First-principles data

* intermetallic Ca₂IrAl₃ (P6₃/mmc, No. 194): DFT (r2SCAN) plasma energy (a) 3.4 eV, plasma energy (c) 3.2 eV
* Ta₂Se (tantalum selenide) (P4/nmm, No. 129): PBEsol + spin-orbit coupling plasma energy (a) 2.4 eV, plasma energy (c) 1.9 eV
* ZrTiN2 (R-3m): DFT (r2SCAN) plasma energy 7.5 eV, root mean square Fermi speed 0.77 ×10⁶ m/s, states of both spins at Fermi level 0.39 per eV per atom, electron phonon coupling lambda 0.82, transport electron phonon coupling 1.08, phonon energy below which half of the transport coupling lies 26 meV
* Sn₄As₃ (tin arsenide) (R-3m, No. 166): DFT (r2SCAN) plasma energy 5.0 eV, root mean square Fermi speed 0.91 ×10⁶ m/s, states of both spins at Fermi level 0.29 per eV per atom, electron phonon coupling lambda 0.48, transport electron phonon coupling 0.50, phonon energy below which half of the transport coupling lies 12 meV
* hcp aluminum: DFT (r2SCAN) plasma energy 12.7 eV, root mean square Fermi speed 1.61 ×10⁶ m/s, states of both spins at Fermi level 0.39 per eV per atom, electron phonon coupling lambda 0.44, transport electron phonon coupling 0.36, phonon energy below which half of the transport coupling lies 25 meV [measured: Al (Fm-3m): plasma energy 14.8 eV; Al (phase not stated): electron–phonon coupling constant 0.42 (deduced from experiment)]
* Ca₃Rh₈B₆ (calcium rhodium boride) (Fmmm, No. 69): DFT (r2SCAN) plasma energy (a) 3.6 eV, plasma energy (b) 3.2 eV, plasma energy (c) 3.3 eV
* intermetallic ZrPd₂Pt₅ (I4/mmm, No. 139): DFT (r2SCAN) plasma energy 4.0 eV, root mean square Fermi speed 0.30 ×10⁶ m/s, coupling weighted logarithmic mean phonon energy 12 meV, coupling weighted root mean square phonon energy 14 meV, lambda times mean square phonon energy 69 meV², phonon energy below which half of lambda lies 12 meV
* La₂RhIrB₂N₂ (P-4m2, No. 115): PBEsol + spin-orbit coupling plasma energy (a) 3.5 eV, plasma energy (c) 3.3 eV
* dyscrasite (Ag₃Sb) (Pmm2, No. 25): PBEsol + spin-orbit coupling plasma energy (a) 6.7 eV, plasma energy (b) 6.8 eV, plasma energy (c) 5.5 eV
* intermetallic CaMg₅Ga₂ (Immm, No. 71): DFT (r2SCAN) plasma energy 4.7 eV, root mean square Fermi speed 0.74 ×10⁶ m/s, states of both spins at Fermi level 0.35 per eV per atom, electron phonon coupling lambda 0.31, transport electron phonon coupling 0.30, phonon energy below which half of the transport coupling lies 17 meV
* Hf₂TlC (hafnium thallium carbide) (P6₃/mmc, No. 194): PBEsol + spin-orbit coupling plasma energy 3.9 eV, root mean square Fermi speed 0.66 ×10⁶ m/s, coupling weighted logarithmic mean phonon energy 18 meV, coupling weighted root mean square phonon energy 32 meV, lambda times mean square phonon energy 150 meV², phonon energy below which half of lambda lies 16 meV
* LaRhIr (Imma): PBEsol + spin-orbit coupling plasma energy 2.5 eV, root mean square Fermi speed 0.29 ×10⁶ m/s, coupling weighted logarithmic mean phonon energy 12 meV, coupling weighted root mean square phonon energy 14 meV, lambda times mean square phonon energy 70 meV², phonon energy below which half of lambda lies 12 meV
* ScRhSi (scandium rhodium silicide) (Pnma, No. 62): DFT (r2SCAN) plasma energy (a) 2.1 eV, plasma energy (b) 3.1 eV, plasma energy (c) 2.6 eV
* intermetallic CaYPt₂ (P4/mmm, No. 123): PBEsol + spin-orbit coupling plasma energy (a) 5.8 eV, plasma energy (c) 5.9 eV
* Hf₃Cu₄Ge₂ (hafnium copper germanide) (P-62m, No. 189): DFT (r2SCAN) plasma energy (a) 2.5 eV, plasma energy (c) 2.4 eV
* ordered ScAs₀.₂₅P₀.₇₅ (Cmmm, No. 65): DFT (r2SCAN) plasma energy 2.5 eV, root mean square Fermi speed 0.67 ×10⁶ m/s, coupling weighted logarithmic mean phonon energy 30 meV, coupling weighted root mean square phonon energy 33 meV, lambda times mean square phonon energy 120 meV², phonon energy below which half of lambda lies 35 meV
* intermetallic YRu₄Sn₆ (I-42m, No. 121): DFT (r2SCAN) plasma energy (a) 1.5 eV, plasma energy (c) 1.6 eV
* LaIrGe (I41md): DFT (r2SCAN) plasma energy 2.3 eV, root mean square Fermi speed 0.39 ×10⁶ m/s, states of both spins at Fermi level 0.31 per eV per atom, electron phonon coupling lambda 0.37, transport electron phonon coupling 0.37, phonon energy below which half of the transport coupling lies 8.6 meV
* AsTe (Fm-3m, No. 225): PBEsol + spin-orbit coupling plasma energy 11.1 eV, root mean square Fermi speed 1.54 ×10⁶ m/s, states of both spins at Fermi level 0.50 per eV per atom, electron phonon coupling lambda 0.92, transport electron phonon coupling 1.19, phonon energy below which half of the transport coupling lies 12 meV
* intermetallic VWMo₆ (P4/mmm, No. 123): PBEsol + spin-orbit coupling plasma energy (a) 6.8 eV, plasma energy (c) 6.6 eV
* Ni₃P (trinickel phosphide) (Cmcm, No. 63): DFT (r2SCAN) plasma energy 4.1 eV, root mean square Fermi speed 0.42 ×10⁶ m/s, states of both spins at Fermi level 0.39 per eV per atom, electron phonon coupling lambda 0.17, transport electron phonon coupling 0.18, phonon energy below which half of the transport coupling lies 19 meV
* hexagonal Mg₂Ni (P6₂22, No. 180): DFT (r2SCAN) plasma energy (a) 3.8 eV, plasma energy (c) 4.8 eV
* Ir₂Si (iridium silicide) (Pnma, No. 62): DFT (r2SCAN) plasma energy 3.3 eV, root mean square Fermi speed 0.35 ×10⁶ m/s, states of both spins at Fermi level 0.44 per eV per atom, electron phonon coupling lambda 0.47, transport electron phonon coupling 0.44, phonon energy below which half of the transport coupling lies 14 meV
* intermetallic Sr₂PdPt₂ (Immm, No. 71): PBEsol + spin-orbit coupling plasma energy (a) 3.8 eV, plasma energy (b) 3.1 eV, plasma energy (c) 2.4 eV
* YRh2 (Fd-3m): DFT (r2SCAN) plasma energy 3.7 eV, root mean square Fermi speed 0.45 ×10⁶ m/s, coupling weighted logarithmic mean phonon energy 14 meV, coupling weighted root mean square phonon energy 16 meV, lambda times mean square phonon energy 77 meV², phonon energy below which half of lambda lies 16 meV
* intermetallic Mg₂Pt (I4/mcm, No. 140): DFT (r2SCAN) plasma energy (a) 4.8 eV, plasma energy (c) 3.6 eV
* face-centered tetragonal indium: DFT (r2SCAN) plasma energy 10.6 eV, root mean square Fermi speed 1.69 ×10⁶ m/s, states of both spins at Fermi level 0.40 per eV per atom, electron phonon coupling lambda 1.13, transport electron phonon coupling 0.95, phonon energy below which half of the transport coupling lies 4.7 meV [measured: plasma energy 10.9 eV (unrestricted Drude plus two-Lorentz fit), electron–phonon coupling constant 0.81 (empirical value)]
* SrRu2B2 (I4/mmm): DFT (r2SCAN) plasma energy 2.5 eV, root mean square Fermi speed 0.30 ×10⁶ m/s, states of both spins at Fermi level 0.43 per eV per atom, electron phonon coupling lambda 0.37, transport electron phonon coupling 0.35, phonon energy below which half of the transport coupling lies 18 meV
* LaZn3Ge (Cmcm): DFT (r2SCAN) plasma energy (a) 4.8 eV, plasma energy (b) 4.8 eV, plasma energy (c) 4.2 eV
* intermetallic Co₈Ir (I4/mmm, No. 139): DFT (PBEsol) plasma energy (carriers by spin, majority) 4.4 eV, electron phonon coupling lambda (carriers by spin, majority) 0.18, transport electron phonon coupling (carriers by spin, majority) 0.18, plasma energy (carriers by spin, minority) 4.0 eV, states at Fermi level (carriers by spin, minority) 0.99 per eV per atom, electron phonon coupling lambda (carriers by spin, minority) 0.83
* HfI₃ (hafnium triiodide) (P6₃/mcm, No. 193): PBEsol + spin-orbit coupling plasma energy 2.3 eV, root mean square Fermi speed 0.38 ×10⁶ m/s, states of both spins at Fermi level 0.53 per eV per atom, electron phonon coupling lambda 0.44, transport electron phonon coupling 0.70, phonon energy below which half of the transport coupling lies 6.9 meV
* NbMo7 (P4/mmm): DFT (r2SCAN) plasma energy 6.7 eV, root mean square Fermi speed 0.80 ×10⁶ m/s, states of both spins at Fermi level 0.43 per eV per atom, electron phonon coupling lambda 0.27, transport electron phonon coupling 0.29, phonon energy below which half of the transport coupling lies 25 meV